First-principles data

| formula | symmetry | system | functional | result | experiment |
|---|---|---|---|---|---|
| trigonal Al₃GeS₂ | P3m1 | (0001) surface plane | DFT (r2SCAN) | surface energy 0.0 J/m² | - |
| SrPd2Bi2 | P4/nmm | - | DFT (r2SCAN) | density 9.32 g/cm³; energy above competing phases -15 meV/atom; cohesive energy 3.54 eV/atom; states at Fermi level 0.46 per eV per atom | - |
| Zn2SiO5 | Imm2 | - | DFT (r2SCAN) | density 3.65 g/cm³; energy above competing phases 115 meV/atom; cohesive energy 4.60 eV/atom | - |
| tetragonal MnTi₄O₁₀ | I4₁/a | - | r2SCAN+U | density 4.01 g/cm³; energy above competing phases 26 meV/atom | - |
| orthorhombic Ca₄Al₆O₁₂(O₂) | Fmm2 | (010) surface plane | DFT (r2SCAN) | ionization potential 4.9 eV | - |
| Bi7Ir(PO4)8 | P1 | - | r2SCAN+rVV10 | volume 12 Å³ per atom | - |
| tetragonal HfZrO₄ | P4̄m2 | - | DFT (r2SCAN) | shear modulus 63 GPa; Young's modulus 172 GPa | - |
| monoclinic BiZn₆InSn₄O₆ | Cm | - | r2SCAN+rVV10 | volume 17 Å³ per atom | - |
| monoclinic NbNi₄IrCuTe₂ | C2/m | - | DFT (r2SCAN) | bulk modulus 125 GPa | - |
| α-NaVO₃ | C2/c | - | r2SCAN+U | calculated band gap 3.6 eV | band gap 3.1 eV (powder, 295 K, diffuse reflectance) |
| rhombohedral WSi₂N₄ | R3m | - | evGW0 from r2SCAN | least direct gap by evGW0 3.55 eV | - |
| Bi2SbSe3 | P-3m1 | - | r2SCAN+rVV10 | density 7.27 g/cm³; energy above competing phases 5 meV/atom; cohesive energy 3.03 eV/atom; states at Fermi level 0.04 per eV per atom | - |
| triclinic BaSr₂Ge₃O₉ | P1̄ | - | hybrid DFT (HSE06) | calculated band gap 5.0 eV | - |
| Sc23SbTe12S24 | Pmm2 | - | HSEsol | calculated band gap 1.6 eV | - |
| orthorhombic VNiB | Pnma | - | DFT (r2SCAN) | net magnetic moment 0.0 μB per atom | - |
| MgBeSn2As4 | I-4 | - | G0W0 from r2SCAN | calculated band gap by G0W0 1.41 eV | - |